LaNd2SnO in P4/mmm (+1% biaxial strain in the (001) plane) was studied in LDA+U, where its spin polarization near the Fermi level equals 22.33 % and its highest spin magnetic moment among all atomic sites equals 3.007 μB.

the Co-Pt compound CoPt7 in No. 225 was studied in EAM (force field), where its B_0 equals 290 GPa.

titanium indium nitride (Ti6In2N) in No. 164 was studied in HSE03, where its theoretical energy band gap equals 0.00 eV.

Within r2SCAN-L, TeOI2 in No. 14 (under 1 GPa) is found to have a m_e* of 0.99 m_0.

AlNb2Mo in Immm was studied in MACE-MPA-0 (machine-learned potential), where its lowest zone-center optical phonon frequency (negative if imaginary) equals 137.2 cm^-1.

Within DFT (PBEsol), the Co-Pd-Ni-Fe compound CoPd4Ni2Fe in No. 99 is found to have a magnetization M of 0.96 μ_B/atom.

Within DFT (PBEsol), the Fe-Co-Au compound FeCo3Au3 in No. 8 is found to have a mean distance d_avg of the 12 nearest atoms from the Au site of 2.742 Å.

Within HSE06+D3, CCl3F3Si in No. 12 is found to have a cell parameter a of 11.88 Å, a b of 9.357 Å, a c-axis length of 6.330 Å, a mass per unit volume of 1.923 g cm⁻³, a ⟨d_NN⟩ of 1.669 Å and a ∠(a, c) of the conventional cell of 92.84 deg. Experiment gives CCl3F3Si (C2/m) a = 11.644, b = 9.383, c = 6.227 Å (single crystal, single-crystal X-ray diffraction, on the paper's own axes).